Calculated properties

CuCr₄AlTe₈ in F4̄3m, cubic, -1.2% uniaxial strain along [110] by DFT-PBE → V/N 26.2 Å^3/atom
CsCl-type AlRu by revTPSS → V/N 13.3 Å^3/atom [experiment: volume = 13.39 Å³/atom (diffraction)]
TaVCrC in P3̄m1, trigonal, at 6 GPa by PET-OMat-S (machine-learned potential) → V/N 12.3 Å^3/atom
zinc metasilicate ilmenite by DFT-PBE → V/N 9.3 Å^3/atom [experiment: ZnSiO3 (C2/c): volume = 11.05 Å³/atom (diffraction)]
Fe₂Pt₂PdNi₃ in Pmm2, orthorhombic, -1.5% uniaxial strain along [001] by PET-OMat-S (machine-learned potential) → V/N 12.9 Å^3/atom
Hf₃N₂O₃ in Cmcm, orthorhombic by DFT-PBE → V/N 14.1 Å^3/atom
HfZrNbN₃ in Imm2, orthorhombic, +1.5% biaxial strain in the (100) plane by SevenNet-0 (machine-learned potential) → V/N 11.9 Å^3/atom
Ag6ZnSn in Pmm2, -1.2% biaxial strain in the (100) plane by DFT-PBEsol → V/N 16.8 Å^3/atom
Si₂C₃ in R3m, rhombohedral, at 9 GPa by DFT-PBEsol → V/N 9.0 Å^3/atom
In₈N₅P₃ in P3m1, trigonal by DFT-PBE → V/N 19.4 Å^3/atom
GeZrO₄ in Cmmm, orthorhombic by DFT-PBEsol → V/N 11.1 Å^3/atom [experiment: GeZrO4 (I41/a): volume = 10.41 Å³/atom (diffraction)]
Sc₂In₂AlN₅ in Imm2, orthorhombic by DFT-PBEsol → V/N 11.3 Å^3/atom
RbNaH2O2 in Pm, +2% biaxial strain in the (001) plane by DFT-r2SCAN → V/N 16.6 Å^3/atom
GeTiO₄ in Cmmm, orthorhombic by DFT-PBE → V/N 10.3 Å^3/atom
Zn₁₀SSe₈Te in Cm, monoclinic, -1% biaxial strain in the (001) plane by DFT-PBEsol → V/N 22.3 Å^3/atom
KNbSe3 in R3m by MACE-MPA-0+D3(BJ) (machine-learned potential) → V/N 26.6 Å^3/atom
CsCl-type nickel monoaluminide, at 5 GPa by CHGNet 0.3.0 (machine-learned potential) → V/N 11.7 Å^3/atom [experiment: NiAl (Pm-3m) at ambient pressure: volume = 11.96 Å³/atom (diffraction)]
silver by DFT-PBE → V/N 17.9 Å^3/atom [experiment: volume = 17.06 Å³/atom (diffraction)]
fcc calcium in Fm3̄m, cubic, at 1 GPa by MEAM (force field) → V/N 41.4 Å^3/atom [experiment: Ca (Fm-3m) at ambient pressure: volume = 43.34 Å³/atom (diffraction)]
YInN2 in I4/mmm by SevenNet-0 (machine-learned potential) → V/N 14.0 Å^3/atom
Fe₆TeSe₅ in R3, rhombohedral, at 8 GPa by PET-OMat-S (machine-learned potential) → V/N 14.4 Å^3/atom
FePt₂Ni in Pmmm, orthorhombic by DFT-PBE → V/N 13.7 Å^3/atom
LiAc₄HgGe₂ in R3̄m, rhombohedral, +2% uniaxial strain along [0001] by DFT-PBEsol → V/N 29.7 Å^3/atom
ordered GaTe₀.₅Se₀.₅ in P6̄m2, hexagonal, +1.2% biaxial strain in the (0001) plane by PBE+D3(BJ) → V/N 27.6 Å^3/atom
In₂CS in P3m1, trigonal by PET-OMat-S (machine-learned potential) → V/N 21.4 Å^3/atom
InGaAlAs₃ in P3m1, trigonal by GFN1-xTB (tight binding) → V/N 23.8 Å^3/atom
ordered CdS₀.₅Se₀.₅ in R3̄m, rhombohedral by DFT-PBE → V/N 22.1 Å^3/atom
CoAg₂Al in P3m1, trigonal, spins alternating (0001) planes by DFT-PBE → V/N 15.4 Å^3/atom
Au₂Ni₂Pd₂InGe in P3m1, trigonal, at 6 GPa by DFT-PBEsol → V/N 14.7 Å^3/atom
TaMo₃S₈ in P6̄m2, hexagonal by optB88-vdW → V/N 18.8 Å^3/atom
mercury in I4/mmm, tetragonal by optB88-vdW → V/N 28.9 Å^3/atom [experiment: Hg (P21/c): volume = 45.13 Å³/atom (diffraction)]
InGa7Te8 in P3m1 by PBE+D3(BJ) → V/N 30.4 Å^3/atom